Calculations on Li₆P₂SeTe₇ in #6 with PET-OMat-S (machine-learned potential) yield a bulk elastic modulus of 20 GPa.
With PET-OMAD-S (machine-learned potential), we obtain for Mo₆Ta₂W in #12 a bulk elastic modulus of 247 GPa.
With SevenNet-l3i5 (machine-learned potential), we obtain for GeHfO₄ in #141 a bulk elastic modulus of 203 GPa. Measurements on GeHfO4 (I41/a) find a bulk modulus of 242 GPa (high-pressure angle-dispersive powder X-ray diffraction).
Calculations on NiTa₄V in #38 with PET-OMat-S (machine-learned potential) yield a bulk elastic modulus of 189 GPa.
With PET-OMAD-S (machine-learned potential), we obtain for NTaTi in #156 a bulk elastic modulus of 217 GPa.
With r2SCAN, we obtain for Hf₃In in #194 a bulk elastic modulus of 113 GPa.
Calculations on In4AlP2Sb3 in Imm2 with PET-OMat-S (machine-learned potential) yield a bulk elastic modulus of 46 GPa.
Calculations on SrMgSe2 in R-3m with PET-MAD-S 1.6 (machine-learned potential) yield a bulk elastic modulus of 55 GPa.
With PET-OMat-S (machine-learned potential), we obtain for GeNi₄S₈Sn in #216 a bulk elastic modulus of 80 GPa.
With PBEsol, we obtain for Pd5CuGa6 in Cmmm a bulk elastic modulus of 153 GPa.
With SevenNet-l3i5 (machine-learned potential), we obtain for AlGaGe₂O₇ in #9 a bulk elastic modulus of 100 GPa.
Calculations on Ge₆Sc₃Si₆Y in #8 with r2SCAN yield a bulk elastic modulus of 90 GPa.